Calculated properties

rev-vdW-DF2 run on W₄SSe₇ [P3m1], +2.4% biaxial strain in the (0001) plane finished: length of lattice vector a = 3.364 Å, lattice constant c = 25.75 Å, ρ = 8.690 g cm⁻³, mean distance to the closest neighbouring atom = 2.541 Å, shortest Se–neighbor distance in the first coordination shell = 2.558 Å, distance from Se to its farthest first-shell neighbor = 2.566 Å
GGA-PBEsol run on Hf₂AuCuSi₄ [P4̄m2] finished: length of lattice vector a = 3.712 Å, lattice constant c = 9.033 Å, ρ = 9.739 g cm⁻³, mean distance to the closest neighbouring atom = 2.607 Å, shortest Hf–neighbor distance in the first coordination shell = 2.720 Å, distance from Hf to its farthest first-shell neighbor = 3.077 Å
PBE+U run on KV4O9 [Pmn21] finished: length of lattice vector a = 3.820 Å, lattice parameter b = 6.367 Å, lattice constant c = 14.55 Å
rev-vdW-DF2 run on SnGe4STe4 [R3m] finished: length of lattice vector a = 4.192 Å, lattice constant c = 53.38 Å, ρ = 5.837 g cm⁻³, mean distance to the closest neighbouring atom = 2.830 Å, shortest S–neighbor distance in the first coordination shell = 2.752 Å, distance from S to its farthest first-shell neighbor = 3.045 Å
DFT-LDA run on MnFe₂Pt₄Ni₅ [Pmm2], +1% biaxial strain in the (100) plane finished: length of lattice vector a = 3.577 Å, lattice parameter b = 3.676 Å, lattice constant c = 11.09 Å, ρ = 14.12 g cm⁻³, mean distance to the closest neighbouring atom = 2.537 Å, shortest Fe–neighbor distance in the first coordination shell = 2.500 Å
GGA-PBEsol run on BiSbSTe₂, 2D form finished: length of lattice vector a = 4.165 Å, lattice parameter b = 7.232 Å, mean distance to the closest neighbouring atom = 2.939 Å, thickness between the outermost atoms = 6.946 Å
GGA-PBEsol run on AuCo₂BiO₄ [C2/m], -2% biaxial strain in the (001) plane finished: length of lattice vector a = 12.92 Å, lattice parameter b = 2.894 Å, lattice constant c = 5.025 Å, ρ = 10.45 g cm⁻³, mean distance to the closest neighbouring atom = 2.002 Å, shortest Bi–neighbor distance in the first coordination shell = 2.301 Å
GGA-PBE run on Sc₂TaNbN₄ [P3m1] finished: length of lattice vector a = 3.088 Å, lattice constant c = 21.24 Å, ρ = 7.949 g cm⁻³, mean distance to the closest neighbouring atom = 2.206 Å, shortest Nb–neighbor distance in the first coordination shell = 2.143 Å, distance from Nb to its farthest first-shell neighbor = 2.274 Å
GGA-PBE run on Li2TaNbO6 [C2], +0.5% uniaxial strain along [010] finished: length of lattice vector a = 5.090 Å, lattice parameter b = 9.771 Å, lattice constant c = 5.145 Å, ρ = 5.060 g cm⁻³, mean distance to the closest neighbouring atom = 1.983 Å, shortest Nb–neighbor distance in the first coordination shell = 1.956 Å
GGA-PBE run on Ta₂GaC MAX phase [P6₃/mmc], -1% uniaxial strain along [0001] finished: length of lattice vector a = 3.133 Å, lattice constant c = 13.49 Å, ρ = 12.85 g cm⁻³, mean distance to the closest neighbouring atom = 2.340 Å, shortest C–neighbor distance in the first coordination shell = 2.182 Å, distance from C to its farthest first-shell neighbor = 2.182 Å; vs measured: unstrained Ta2GaC (P63/mmc): a = 3.104, c = 13.57 Å (cell quoted from ICSD 617926), density 13.05 g/cm³ (theoretical density from lattice parameters)
r²SCAN+D3(BJ) run on ScInTe₃ [P3m1] finished: length of lattice vector a = 4.333 Å, lattice constant c = 10.66 Å, ρ = 5.201 g cm⁻³, mean distance to the closest neighbouring atom = 2.804 Å
GGA-PBE run on TaNbN₂ [C2] finished: length of lattice vector a = 10.78 Å, lattice parameter b = 5.237 Å, lattice constant c = 5.836 Å, ρ = 10.85 g cm⁻³, mean distance to the closest neighbouring atom = 2.091 Å, interaxial angle β in the conventional cell = 122.8 °
GGA-PBEsol run on MgZn4S3Se2 [R3m] finished: length of lattice vector a = 3.904 Å, lattice constant c = 48.07 Å, ρ = 4.239 g cm⁻³, mean distance to the closest neighbouring atom = 2.355 Å, shortest Zn–neighbor distance in the first coordination shell = 2.321 Å, distance from Zn to its farthest first-shell neighbor = 2.443 Å
GGA-PBEsol run on CoNi₄Si₁₀ [Immm], +2.4% biaxial strain in the (001) plane finished: length of lattice vector a = 3.891 Å, lattice parameter b = 5.468 Å, lattice constant c = 18.64 Å, ρ = 4.812 g cm⁻³, mean distance to the closest neighbouring atom = 2.318 Å, shortest Si–neighbor distance in the first coordination shell = 2.300 Å
PBE+D3(BJ) run on TaMoSe₄ [P6̄m2] finished: length of lattice vector a = 3.363 Å, lattice constant c = 12.45 Å, ρ = 8.072 g cm⁻³, mean distance to the closest neighbouring atom = 2.561 Å, shortest Ta–neighbor distance in the first coordination shell = 2.580 Å, distance from Ta to its farthest first-shell neighbor = 2.580 Å
GGA-PBEsol run on AlTiNbO₆ [P4₂nm] finished: length of lattice vector a = 4.577 Å, lattice constant c = 8.840 Å, ρ = 4.731 g cm⁻³, mean distance to the closest neighbouring atom = 1.923 Å, shortest O–neighbor distance in the first coordination shell = 1.900 Å, distance from O to its farthest first-shell neighbor = 1.995 Å
GGA-PBEsol run on HfGeSi₂O₈ [Imm2] finished: length of lattice vector a = 6.167 Å, lattice parameter b = 6.395 Å, lattice constant c = 5.806 Å, ρ = 6.313 g cm⁻³, mean distance to the closest neighbouring atom = 1.814 Å, shortest Si–neighbor distance in the first coordination shell = 1.752 Å
r2SCAN meta-GGA run on LaLuAl₂O₆ [P3̄m1], at 6 GPa finished: length of lattice vector a = 3.490 Å, lattice constant c = 11.36 Å, ρ = 6.427 g cm⁻³, mean distance to the closest neighbouring atom = 1.922 Å, shortest Lu–neighbor distance in the first coordination shell = 2.228 Å, distance from Lu to its farthest first-shell neighbor = 2.228 Å
GGA-PBEsol run on Sn₃SiGe₂ [Imm2], +1% biaxial strain in the (001) plane finished: length of lattice vector a = 4.309 Å, lattice parameter b = 4.335 Å, lattice constant c = 18.13 Å, ρ = 5.193 g cm⁻³, mean distance to the closest neighbouring atom = 2.596 Å, shortest Si–neighbor distance in the first coordination shell = 2.506 Å
GGA-PBE run on WMoSi₄ [Cmmm] finished: length of lattice vector a = 4.559 Å, lattice parameter b = 7.871 Å, lattice constant c = 4.559 Å, ρ = 7.959 g cm⁻³, mean distance to the closest neighbouring atom = 2.608 Å
GGA-PBE run on GaAl7N8 [P3m1], at 3 GPa finished: length of lattice vector a = 3.124 Å, lattice constant c = 20.08 Å, ρ = 3.626 g cm⁻³, mean distance to the closest neighbouring atom = 1.899 Å, shortest Ga–neighbor distance in the first coordination shell = 1.926 Å, distance from Ga to its farthest first-shell neighbor = 1.979 Å
GGA-PBEsol run on Sn₄S₅Se₃ [Cm], -2.4% uniaxial strain along [010] finished: length of lattice vector a = 12.91 Å, lattice parameter b = 7.238 Å, lattice constant c = 7.470 Å, ρ = 5.041 g cm⁻³, mean distance to the closest neighbouring atom = 2.596 Å, shortest Se–neighbor distance in the first coordination shell = 2.673 Å
GGA-PBEsol run on trimolybdenum phosphide (Mo₃P) [I4̄2m] finished: length of lattice vector a = 9.742 Å, lattice constant c = 4.801 Å, ρ = 9.296 g cm⁻³, mean distance to the closest neighbouring atom = 2.453 Å, shortest Mo–neighbor distance in the first coordination shell = 2.423 Å, distance from Mo to its farthest first-shell neighbor = 3.165 Å; vs measured: a = 9.794, c = 4.827 Å (α-V3S type), density 9.07 g/cm³ (α-V3S type, 298 K)
GGA-PBE run on InGaAlP₃ [Cm], at 4 GPa finished: length of lattice vector a = 13.03 Å, lattice parameter b = 3.925 Å, lattice constant c = 5.566 Å, ρ = 3.927 g cm⁻³, mean distance to the closest neighbouring atom = 2.371 Å, shortest Ga–neighbor distance in the first coordination shell = 2.344 Å